Simulation summary

compound & space group & system & functional & remark & result & measured \\
\hline
fluorite-type CoSi2 & Fm-3m & at 4 GPa & AM05 & - & density of states N(E) averaged over approximately EF ± 0.2 eV 0.329 states/eV per atom; Fermi-surface average of vF 7.669 10⁵ m/s; directionally averaged bare plasma frequency 6.561 eV; bulk resistivity × MFP, directional mean 9.078 10⁻¹⁶ Ω m² & CoSi2 (Fm-3m) at ambient pressure: plasma energy 5.8 eV (optical) \\
B2 RuGa & - & - & DFT (PBE) & - & incompressibility 202 GPa & - \\
brucite MgH₂O₂ & P3̄m1, no. 164 & - & HSE06@PBE & - & calculated minimum direct band gap 6.503 eV & - \\
tetragonal rutile SnO₂ & - & - & HSE06@PBE & - & calculated minimum direct band gap 2.726 eV & band gap 3.5 eV (approximate) \\
zinc-blende CdTe & F-43m & -2% biaxial strain in the (001) plane & PET-MAD-S 1.6 (machine-learned potential) & - & minimum optical phonon frequency ω_min at the Γ point (imaginary modes negative) 136.1 cm-1 & - \\
rhombohedral GeSe & - & - & HSE06@PBE & doubtful: the step to a band edge, which was taken from another method's bands, may not hold here & calculated minimum direct band gap 0.305 eV & GeSe (orthorhombic layered, Pnma): smallest direct gap 1.21 eV (300 K, photoreflectance) \\
C & R3̄m, no. 166 & under biaxial strain of -2% in the (0001) plane & rev-vdW-DF2 & - & strain energy 29.82 meV/atom; average in-plane stress (σxx + σyy)/2 (tensile > 0) -26.84 GPa & - \\
rutile-type RuO₂ & - & uniaxial [110] strain of +1.5% & DFT (PBEsol) & - & density of states N(E) averaged over approximately EF ± 0.2 eV 0.597 states/eV per atom; directionally averaged bare plasma frequency 3.661 eV; bulk resistivity × MFP, directional mean 11.38 10⁻¹⁶ Ω m²; strain energy 3.138 meV/atom; σ_uniaxial (tensile > 0) 6.347 GPa & unstrained RuO2 (P42/mnm): plasma energy 5.22 eV (Drude term of Drude-Lorentz fit, bulk) \\